A neutral S vacancy in TaPbS2 [P63/mmc] (32-atom cell, from the pure elements) was studied in r²SCAN (remark: doubtful: it includes the strain energy of another functional's geometry), where its formation energy equals 3.26 eV. Within PBE, Br substituting for S (site 1 of 4) in KCrAs2S7 [C2] (1 in 21) is found to have a net magnetic moment of the simulation cell (spin only) of 8.001 μB and a maximum site-projected spin moment of 2.481 μB. Within RPBE, Na_Hf in HfZr2N3 (hafnium zirconium nitride) [#164] (12.5% Na substitution) is found to have a D(E) averaged from about 0.4 eV below to about 0.4 eV above EF of 0.298 states/eV per atom. Within PBE, a (11-20) slab of Cd2ZnTe3 (cadmium zinc telluride) [#156] (9.1 Å thick film) is found to have an ionization potential (IP) of 5.29 eV. Within PET-OMAD-S (machine-learned potential), InAlNSb [#160] is found to have a minimum optical phonon frequency ω_min at the Γ point (imaginary modes negative) of 70.96 1/cm. Measurements on CaCd2P2 (P-3m1) find a band gap of 1.58 eV (powder, photoluminescence). CaCd2P2 (calcium cadmium phosphide) [#164] was studied in PBEsol, where its calculated largest energy gap near the Fermi level equals 0.876 eV and its calculated HOMO-LUMO gap equals 0.876 eV. Within PBE, TaNbP2 (tantalum niobium phosphide) [#44] (remark: without LO-TO splitting) is found to have a maximum zone-center phonon frequency (no LO-TO splitting) of 391 1/cm. A neutral Mo-on-S antisite (next to 3 Mo) in MoWS4 [P-6m2] (under -1% of biaxial strain in the (0001) plane, 24-atom cell) was studied in LDA (remark: doubtful), where its net magnetic moment of the simulation cell (spin only) equals 2 μB and its maximum site-projected spin moment equals 1.776 μB. Within PBEsol, Ga3Al2As2Sb3 [Cm] is found to have a unit-cell edge length a of 21.82 Å, a b-axis lattice constant of 4.211 Å, a lattice parameter c of 5.941 Å, a ρ of 4.919 g/cc, an average nearest-neighbor distance of 2.521 Å and a conventional unit-cell parameter β of 105.8 deg. Within PBEsol, MnFe2Ni3 [Pmmm] is found to have a V/N of 10.8 Å3/atom. Within PBEsol, V_Mg^{0} in MgZnSi2N4 [#7] (32-site supercell) is found to have an average displacement of first-nearest-neighbor atoms away from the defect site of 0.141 Å and a displacement d_max of the most displaced host atom of 0.212 Å. A (100) slab of LMP (LiMnPO4) [#82] (9.7 Å thick film) was studied in LDA, where its maximum site-projected spin moment equals 4.560 μB.